Calculations on hcp Ag with PET-OMAD-S (machine-learned potential) yield a volume of 16.6 Å³/atom. When Ag (P63/mmc) is measured, the volume is 17.81 Å³/atom (diffraction).
Calculations on Hf$_{2}$S$_{6}$V [C2/m] with PBE+D3(BJ) yield a net moment of 0.11 μB/atom.
With r2SCAN meta-GGA, we obtain for rock-salt GeS [Fm$\bar{3}$m] a volume of 19.6 Å³/atom. In experiments on GeS (Pnma), the volume is 20.48 Å³/atom (diffraction).
Calculations on low cristobalite (O$_{2}$Si) with PBE0 yield a calculated smallest direct gap of 8.175 eV. Measurements on O2Si (P42/mnm) find an optical gap of 8.75 eV (single crystal, 290 K, optical absorption threshold).
With CHGNet 0.3.0 (machine-learned potential), we obtain for S$_{2}$Ta$_{3}$ [Aem2] (-3% (100) biaxial strain) an energy relative to the unstrained cell of 9.298 meV/atom and a mean in-plane stress, positive in tension of -2.790 GPa.
Calculations on MoS$_{2}$Se$_{2}$Ti [P3m1] (+4.5% (0001) biaxial strain) with DFT-LDA (remark: doubtful) yield a density of states within about 0.2 eV of the Fermi level of 0.300 states/eV per atom.
With rev-vdW-DF2, we obtain for S$_{3}$Se$_{3}$Sn$_{2}$Ti [P3m1] (0.5 GPa) a volume of 22.8 Å³/atom.
With PET-MAD-S 1.6 (machine-learned potential), we obtain for AsCNb$_{2}$ [Pmc2$_{1}$] (4.5 GPa) a volume of 16.2 Å³/atom.
Calculations on AsCo$_{2}$Dy$_{2}$Pt$_{6}$ [Amm2] with GGA-PBE yield an energy of formation of -0.66 eV/atom.
With GGA-PBE, we obtain for Al$_{2}$CO [P$\bar{6}$m2] a volume of 10.7 Å³/atom.
Calculations on Al$_{2}$NbNi [I$\bar{4}$m2] (+3% (001) biaxial strain, out-of-plane dimension fixed) with GGA-PBEsol yield a lowest optical phonon at the zone centre (negative if imaginary) of 107.8 cm⁻¹.
With GGA-PBE, we obtain for Mn₂CoAgSb₂ [No. 160] (-2% uniaxial strain along [11-20]) a lattice constant a of 4.302 Å, a lattice constant c of 21.73 Å, a density of 7.554 g/cm³, a mean distance to the nearest neighbour of 2.531 Å, a shortest distance from Ag to its first shell of neighbours of 2.697 Å and a longest distance from Ag to its first shell of neighbours of 2.867 Å.